First-principles data

| crystal | space group | case | functional | remark | result | measured |
|---|---|---|---|---|---|---|
| zinc-blende BSb | - | - | GGA-PBEsol | - | directionally averaged hole effective mass (harmonic mean) 0.203 m0; highest phonon frequency at q = 0 for the cell used in the calculation 629.8 cm-1 | - |
| rock-salt YS | Fm-3m | +1.6% biaxial strain in the (001) plane | r2SCAN meta-GGA | - | ρ$_{ab}$ (phonon-limited, 300 K) 36.68 μΩ-cm; ρ$_{c}$ (phonon-limited, 300 K) 29.75 μΩ-cm; EPC constant λ 0.929; electron mean free path (EMFP) at 300 K 3.092 nm | - |
| A15 V3Sn | Pm-3n | - | GGA-PBEsol | - | density 7.667 g/cm^3; avg. NN distance r$_{NN}$ 2.522 Å; unit cell dimension a 4.900 Å; average of the 12 shortest interatomic distances from the Sn site 2.739 Å | a = 4.975 Å (diffraction) |
| intermetallic RuPd$_{3}$ | Pm$\bar{3}$m | - | rSCAN | doubtful: it includes the strain energy of another functional's geometry | E$_{form}$ 0.2 eV per atom | - |